Calculated properties

In the lab, RhPdO2 (R-3m) shows a band gap of 0 eV (metallic, no gap). According to GGA-PBEsol, RhPdO2 in R-3m has a calculated band gap Eg of 0.00 eV. At the HSE level, CsK2Ag3C6 in C2/m shows a calculated band gap Eg of 3.63 eV.